DFT results

According to DFT (PBE), InGaSeTe in No. 5 has a calculated minimum vertical band gap of 0.442 eV.
At the DFT (PBEsol) level, SnTe2(001) in No. 205 (3.7-Å-thick slab) shows an electronic density of states near the Fermi level (within about 0.2 eV) of 0.129 states/eV per atom.
According to DFT (PBEsol), NbRuCoAl(110) in No. 99 (8.7-Å-thick slab) (remark: doubtful) has an electronic density of states near the Fermi level (within about 0.2 eV) of 0.495 states/eV per atom.
According to DFT (r2SCAN), chalcopyrite MgGeAs2(110) (10.6-Å-thick slab) (remark: doubtful: it includes the strain energy of another functional's geometry) has a surface energy σ of 0.7 J m⁻².
At the BLYP+D3 level, Mg3ZnS2O2 in No. 65 shows a bulk modulus K of 81 GPa.
At the DFT (PBEsol) level, ThMn2Ge2(100) in No. 139 (8.0-Å-thick slab) shows an electronic density of states near the Fermi level (within about 0.2 eV) of 0.756 states/eV per atom, a spin polarization near the Fermi level of -14.16 % and a highest spin magnetic moment among all atomic sites of 2.480 Bohr magnetons.
According to PBE+D3, a silicon atom occupying a germanium lattice site (site 3 of 3) in a sheet of GeP (1 out of 18) has an ionization potential of 5.9 eV.
At the DFT (PBE) level, Ba2PtAuAs2(11-20) in No. 187 (6.7-Å-thick slab) shows an electron work function of 3.4 eV.
When MnNi2In (Fm-3m) is measured, the ordered moment is 3.7 μB (for Mn, 15 K, XMCD). At the DFT (r2SCAN) level, MnNi2In in No. 225 shows an electronic density of states near the Fermi level (within about 0.4 eV) of 0.560 states/eV per atom, a spin polarization near the Fermi level of -43.36 % and a highest spin magnetic moment among all atomic sites of 3.928 Bohr magnetons.
At the HSE06@PBE level, a thin film exposing the (110) face of KNaH2 (slab thickness ca. 10 Å, Miller indices {100} in the underlying cubic lattice, Ag substitution at the outermost K positions) shows a calculated minimum vertical band gap of 3.514 eV.
At the DFT (LDA) level, Bi substituting for Ge (site 5 of 5) in Ni8Ge5Si3 in Pm (1 in 10) shows an electronic density of states near the Fermi level (within about 0.4 eV) of 0.356 states/eV per atom.
According to DFT (PBE), CoFe(10-10) in No. 166 (3.6-Å-thick slab) has a magnetization M of 2.3 μB/atom.